First-principles data

rhombohedral Al2PSb (space group R3m, rhombohedral), ε_biax = +2% in the (0001) plane, all other strains zero | DFT (PBEsol) | calculated band gap: 0.26 eV
tetragonal Ba2Cl8PbSn (space group P4mm, tetragonal) | PBE+D3(BJ) | calculated band gap: 3.08 eV
trigonal titanium(IV) selenide (space group P-3m1, trigonal), in the SnSe2 lattice | TPSS | calculated band gap: 0.00 eV [experimental value: unstrained TiSe2 (1T, normal state (1x1x1), P-3m1): band gap = 0.07 eV (300 K, earlier equilibrium experiments)]
trigonal scandium sesquioxide (space group P-3m1, trigonal) | PBE+SOC | calculated band gap: 3.50 eV [experimental value: Sc2O3 (cubic, Ia-3): band gap = 6.0 eV]
hexagonal indium(II) sulfide (space group P63/mmc, hexagonal) | DFT (PBEsol) | calculated band gap: 0.00 eV [experimental value: InS (orthorhombic, Pnnm): band gap = 2.11 eV (single crystal, 10 K, optical absorption)]
orthorhombic Al5As3PSb (space group Imm2, orthorhombic), (001) plane strained biaxially by -1.2% | DFT (PBE) | calculated band gap: 0.99 eV
tetragonal AlLiP4Sn2 (space group I-4, tetragonal) | DFT (PBE) | calculated band gap: 1.12 eV
monoclinic N6TaW5 (space group Pm, monoclinic), ε_biax = +1.6% in the (001) plane, all other strains zero | optB88-vdW | calculated band gap: 0.00 eV